Calculated properties

compound, symmetry, case, functional, result, experiment
Cd₃Zn₄S₇, R3m, -, DD-r²SCANH, calculated electronic band gap 2.8 eV, -
rhombohedral BaBiO3, R-3, -, SevenNet-l3i5 (machine-learned potential), average volume per atom 17 A^3/atom, volume = 16.58 Å³/atom (diffraction)
HfNi₂Si₂, I4/mmm, -, TM, calculated electronic band gap 0.0 eV, -
Sr₂TlInBr₂Cl₄, P1, -, MACE-MPA-0 (machine-learned potential), compression modulus 15 GPa, -
L12 HfPt₃, -, (001) plane strained biaxially by -1.5%, PBEsol, average volume per atom 16 A^3/atom, unstrained HfPt3 (P63/mmc): volume = 15.83 Å³/atom (diffraction)
GaSb₂BAs₄, P3m1, at the lattice parameters of GaAl₂BAs₄, r²SCAN+D3(BJ), DOS near EF (about ±0.2 eV) 0.421 states/eV per atom, -
Ca2ThS4, Cmmm, -4.5% uniaxial strain along [001], r2SCAN, low-frequency dielectric constant 11, -
Y₂PtAg, Amm2, -, r2SCAN, DOS near EF (about ±0.2 eV) 0.612 states/eV per atom; ⟨vF⟩ 4.678 10⁵ m/s, -